r²SCAN0 gives kesterite-type copper zinc tin sulfide a calculated widest gap in the density of states around EF of 2.182 eV and a calculated E_LUMO − E_HOMO of 2.182 eV.
BEEF-vdW gives the point defect Si(N) (site 2 of 2) in B5N4P (space group Imm2) (on 1 of 20 sublattice sites) a calculated widest gap in the density of states around EF of 0.796 eV and a calculated E_LUMO − E_HOMO of 0.000 eV.
HSE06 hybrid DFT gives vanadium substituting for Si in zinc silicate phase II (on 1 of 4 sublattice sites) (remark: doubtful) a calculated widest gap in the density of states around EF of 2.463 eV. When undoped Zn2SiO4 (willemite, R-3) is measured, the band gap is 5.4 eV.
DFT (PBEsol) gives the point defect Se(O) (site 2 of 4) in SrBi2O4 (space group C2/m) (on 1 of 16 sublattice sites) a calculated widest gap in the density of states around EF of 2.365 eV and a calculated E_LUMO − E_HOMO of 2.365 eV.
optB88-vdW gives the point defect C(N) (4-fold site) in NaLi2H3N2 (space group Pm) (on 1 of 8 sublattice sites) (remark: doubtful) a calculated widest gap in the density of states around EF of 0.980 eV.
DD-r²SCANH predicts that the point defect Rh(Si) in beta-lutetium pyrosilicate (with 25% rhodium) has a calculated widest gap in the density of states around EF of 4.505 eV, a calculated E_LUMO − E_HOMO of 4.505 eV, a net spin magnetisation per cell of 1 Bohr magnetons and a max. atomic spin moment ms of 0.539 Bohr magnetons. When undoped Lu2Si2O7 (C2/m) is measured, the optical gap is 7.15 eV (10 K, exciton peak in synchrotron VUV luminescence excitation).
HLE16 predicts that Zn3GeTe2F6 (space group C2) has a calculated widest gap in the density of states around EF of 2.615 eV and a calculated E_LUMO − E_HOMO of 2.615 eV.
HISS gives Te substituting for Si in Mg2SiO4 (space group P-3m1) (1 in 6) a calculated widest gap in the density of states around EF of 4.951 eV and a calculated E_LUMO − E_HOMO of 4.951 eV. Experimentally, undoped Mg2SiO4 (forsterite, Pnma) has a band gap of 8.4 eV (single crystal).
evGW@r²SCAN predicts that Cd6SSe2Te3 (space group Pmm2) has a calculated widest gap in the density of states around EF of 1.183 eV and a calculated E_LUMO − E_HOMO of 1.183 eV.
SOGGA gives C-type yttrium(III) oxide a calculated widest gap in the density of states around EF of 4.079 eV and a calculated E_LUMO − E_HOMO of 4.079 eV. Measurements on it find a band gap of 5.6 eV (approximate value).
HLE17 predicts that a neutral Ba interstitial in BaSrAl4O8 (space group P-31m) (42-atom cell) has a calculated widest gap in the density of states around EF of 5.207 eV and a calculated E_LUMO − E_HOMO of 0.384 eV.
HSE06 hybrid DFT predicts that SrScCuTe3 (space group P21/m) has a calculated widest gap in the density of states around EF of 0.895 eV and a calculated E_LUMO − E_HOMO of 0.895 eV.
DFT (PBEsol) predicts that the point defect Br(S) in Sc3CrS6 (space group R-3) (with 16.7% bromine) has a calculated widest gap in the density of states around EF of 0.337 eV and a calculated E_LUMO − E_HOMO of 0.000 eV.
LDA+SOC predicts that SnSi5Ge6 (space group P2) has a calculated widest gap in the density of states around EF of 0.269 eV and a calculated E_LUMO − E_HOMO of 0.269 eV.
DFT (PBEsol) predicts that the point defect Cd(Li) in Li2LaAlO4 (space group I-42m) (on 1 of 8 sublattice sites) has a calculated widest gap in the density of states around EF of 3.141 eV and a calculated E_LUMO − E_HOMO of 0.000 eV.
DD-PBE0 predicts that Cu substituting for Ag in AgZnGaS3 (space group Cm) (1 in 6) has a calculated widest gap in the density of states around EF of 1.931 eV and a calculated E_LUMO − E_HOMO of 1.931 eV.